We ran HSE06+D3 on C14 Laves phase Cr2Ti and found that its net magnetic moment is 0.06 μB/atom. When NaCl-type BaSe is calculated with B3LYP, the isotropic shear modulus is 21.7 GPa, the isotropic Young's modulus is 53.8 GPa, the isotropic Poisson's ratio is 0.243, the elastic constant C11 is 75.5 GPa, the elastic constant C12 is 14.5 GPa and the elastic constant C13 is 14.5 GPa. When Na2Be4B4O11 [P1] is calculated with r²SCAN0, the computed least direct gap is 7.98 eV. When barium neodymium zinc oxide (BaNd2ZnO5) [I4/mcm] is calculated with HSE06 (remark: 4f levels left out), the computed least direct gap is 4.74 eV. When Mn2BiO5 (Pbam) is measured, a = 7.53, b = 8.528, c = 5.754 Å (orthorhombic Pbam, phase P1 (magnetic ground state), 10 K, synchrotron powder XRD, on the paper's own axes). When mullite-type Mn2BiO5 is calculated with HSE06+D3, the lattice constant a is 7.493 Å, the lattice constant b is 8.486 Å and the lattice constant c is 5.699 Å. We ran r²SCANh on V2CAs MAX phase and found that its spin moment of V is 0.00 μB. We ran rVV10 on Cu2CaBa2Tl2O8 [I4/mmm] and found that its formation energy is -1.70 eV/atom. In experiments on Lu (P63/mmc), a = 3.505, c = 5.549 Å (hcp, 297 K). When hexagonal close-packed Lu is calculated with vdW-DF2, the lattice constant a is 3.547 Å and the lattice constant c is 5.521 Å. We ran PBE on Li6Rb5B11O22 [C2] and found that its lattice constant a is 11.839 Å, its lattice constant b is 7.179 Å, its lattice constant c is 14.033 Å and its cell angle β is 107.91 degrees. We ran r²SCAN0 on Ca2Fe2O5 [Pnma] and found that its computed band gap is 4.73 eV. We ran PBE+D3 on CsCl-type AlSc and found that its formation energy is -0.47 eV/atom. When LaFeO3 (Pnma) is measured, the saturation moment per atom is 0.0088 μB (orthorhombic perovskite, single crystal, in a saturating field, weak ferromagnetic moment of canted antiferromagnet). When orthorhombic LaFeO3 [Pnma] is calculated with revPBE (remark: in its own antiferromagnetic order), the net magnetic moment is 0.00 μB/atom. We ran G0W0 and the Bethe-Salpeter equation, for the lowest exciton, which may be dark or indirect on YCsTe3O8 [R-3] (on the r2SCAN structure) and found that its computed optical gap is 4.55 eV. When manganese tungsten oxide (MnWO4) [P2/c] is calculated with PBEsol, the isotropic shear modulus is 60.1 GPa, the isotropic Young's modulus is 157 GPa, the isotropic Poisson's ratio is 0.306, the elastic constant C11 is 193 GPa, the elastic constant C12 is 89.8 GPa and the elastic constant C13 is 104 GPa. Experiment gives Mo3Si (Pm-3n) a formation enthalpy of -125.2 kJ/mol (single crystal, 298 K). We ran BEEF-vdW on A15 Mo3Si and found that its formation energy is -0.32 eV/atom. We ran HSE06, corrected for spin-orbit coupling on TeCl4 [C2/c] (remark: it relaxed far from the starting structure) and found that its computed least direct gap is 3.91 eV.